Calculated properties

When tantalum disulphide (TaS₂) (R3̄m, No. 166) is calculated with DFT (LDA), the DOS within ~0.2 eV of EF is 0.464 states/eV per atom, the ⟨vF⟩ is 5.545 10⁵ m/s, the directionally averaged bare plasma frequency is 4.716 eV, the ωp (basal plane) is 5.639 eV, the Drude plasma frequency for light polarized along c is 1.768 eV and the (ρλ)_avg over directions is 13.40 10⁻¹⁶ Ω m². Experimentally, TaS2 (P63/mmc) has a plasma energy of 2.98 eV (roughly, in the basal plane, from the integrated optical conductivity, on a single crystal).
We ran DFT-PBEsol on P₄Re₂TaW (Amm2, No. 38) and found that its formation energy per atom is -0.5 eV per atom.
We ran DFT-PBEsol on Fe₂MnPd₃ (P2/m, No. 10) and found that its DOS within ~0.2 eV of EF is 0.641 states/eV per atom, its near-EF spin polarization is -53.05 % and its largest on-site spin moment is 3.744 μB.
When Pt2Ir2SiGe3 (Pm) is calculated with DFT (r2SCAN), the atomic volume is 16 Å^3/atom.
We ran WC on CdMgO₈Si₂Zn₂ (C2, No. 5) (remark: doubtful) and found that its orientationally averaged effective hole mass (harmonic average) is 3.024 mₑ.
When C₂SiTi (P3m1, No. 156) is calculated with MACE-MPA-0+D3(BJ) (machine-learned potential), the G_Hill is 69.61 GPa, the isotropic Young's modulus in the Voigt–Reuss–Hill (VRH) scheme is 185.2 GPa, the C11 is 303.6 GPa, the C12 is 141.7 GPa, the C13 is 141.1 GPa and the C33 is 210.9 GPa.
We ran DFT-PBE on Sr2Ni2In (C2/c) and found that its atomic volume is 24 Å^3/atom.
When Hf₃O₈Sn (P4̄m2, No. 115) (at 6 GPa) is calculated with DFT-PBEsol, the CBM effective mass is 0.44 mₑ.
When Fe4CoNi3 (P4mm) (+2.4% biaxial strain in the (100) plane) is calculated with DFT-PBEsol, the c-axis length is 14.85 Å, the D_calc is 8.541 g/cm³, the average nearest-neighbor distance is 2.405 Å, the smallest first-neighbour distance of iron is 2.405 Å, the longest Fe–neighbour distance in the first coordination sphere is 2.622 Å and the lattice strain Δd/d0 of the (100) planes is -1.291 %.
We ran DFT (LDA) on CIn (Fm3̄m, No. 225) (on the lattice of InN) and found that its bulk modulus B0 is 209 GPa.
We ran DFT-PBE on AsCdPd₅ (P4/mmm, No. 123) (-2.25% uniaxial strain along [001]) and found that its ⟨ε⊥⟩ is 0.828 %.
When a sheet of CdZnF4 is calculated with hybrid DFT (HSE06), the calculated electronic band gap is 6.2 eV.
We ran DFT (LDA) on thorium diantimonide (ThSb₂) (P4/nmm, No. 129) (-0.75% biaxial strain in the (110) plane) and found that its calculated electronic band gap is 0.0 eV.
When anatase TiO2 (I41/amd) (-3% biaxial strain in the (110) plane, other dimensions held) is calculated with GFN1-xTB (tight binding) (remark: doubtful), the CBM effective mass is 0.93 mₑ. In experiments on unstrained TiO2 (anatase, I41/amd), the electron mass is 1 m_e (smallest effective mass, slightly oxygen-deficient).
We ran DFT (r2SCAN) on Ge₂O₅Sr (P1̄, No. 2) and found that its D_calc is 5.402 g/cm³, its average nearest-neighbor distance is 1.867 Å, its cell parameter a is 5.569 Å, its b lattice parameter is 5.645 Å, its c-axis length is 6.950 Å and its mean bond length between the Sr site and its 6 nearest neighbours is 2.527 Å.
When siderite (iron(II) carbonate) (R3̄c, No. 167) (+2% biaxial strain in the (11-20) plane) is calculated with DFT-PBEsol, the lattice strain Δd/d0 of the (112̄0) planes is -1.702 %.